Calculated properties

compound	symmetry	system	functional	remark	result	expt.
orthorhombic ordered Hf₀.₅Ti₀.₅NbSi₂	Pmmm	-	r2SCAN meta-GGA	-	theoretical density 6.874 g cm⁻³; ⟨d_NN⟩ 2.601 Å; lattice constant a 3.628 Å; lattice constant b 4.620 Å; cell parameter along the c axis 7.559 Å; average of the 12 shortest interatomic distances from the Nb site 2.847 Å	-
rhombohedral HfSeI₂	R3m	-	vdW-DF2	-	V/N 39.4 A^3/atom	-
rhombohedral Sr₃Cr₂N₈	R3̄m	-	HLE17	doubtful: the average over energy may be far from the value at the Fermi level itself, and can even change the other way	DOS within ~0.4 eV of E_F 0.124 states/eV per atom	-
monoclinic Ca₂V₃O₈	C2/m	+1.5% equibiaxial strain in (001), other strain components zero	DFT-LDA	-	magnetic moment per atom 0.23 μB per atom	-
R-phase NiTi	P3̄	(0001) in-plane biaxial strain of +1%	r2SCAN meta-GGA	-	V/N 13.4 A^3/atom	unstrained NiTi (P-3): volume 13.66 Å³/atom (diffraction)
tetragonal Sc₃Cd₂In	P4/mmm	+2.4% equibiaxial strain in (100), other strain components zero	PET-OMat-S (machine-learned potential)	-	energy relative to the unstrained structure 10.57 meV per atom; average in-plane stress (tensile positive) 2.987 GPa	-
orthorhombic UFeS₃	Cmcm	+2.4% axial strain in the [001] direction	GGA-PBEsol	-	maximum first-shell bond length around iron 2.288 Å; mean ε_trans -1.073 %	-
Pt2Cu	Fd-3m	-	DFT-LDA	-	enthalpy of formation 0.33 eV per atom	-
C9H3Cl2NO2S	C2/c	at 3 GPa	HSE06+D3	-	maximum first-shell bond length around carbon 1.413 Å; relative volume change -15.56 %	-
triclinic C₁₆H₈F₆O₆S₂	P1̄	-	HSE06+D3	doubtful	conduction-band effective mass 3.12 m_e	-
CoPtCu6	P-6m2	-	GGA-PBEsol	-	DOS within ~0.2 eV of E_F 0.863 states/eV per atom; spin polarization near the Fermi level -59.26 %; shear modulus (VRH average) 55.87 GPa; Young's modulus (Voigt–Reuss–Hill average) 152.4 GPa; second-order elastic constant C11 268.9 GPa; second-order elastic constant C12 174.1 GPa	-
monoclinic Bi₂Sb₄SeTe₈	Cm	-	rev-vdW-DF2	-	V/N 32.9 A^3/atom	-
monoclinic indium(I) selenide (In₂Se)	C2/m	-	GGA-PBEsol	-	theoretical band gap E_g 0.00 eV	-
tetragonal Mo₄Nb	I4/m	at the lattice parameters of Mo₄Cr	r2SCAN meta-GGA	-	theoretical band gap E_g 0.00 eV	-
triclinic ZnGaAlSe₃Te	P1	-	HSE06 hybrid DFT	-	theoretical band gap E_g 2.53 eV	-
rhombohedral ordered In₀.₆Al₀.₄P₀.₈As₀.₂	R3m	-	SOGGA11	-	V/N 24.2 A^3/atom	-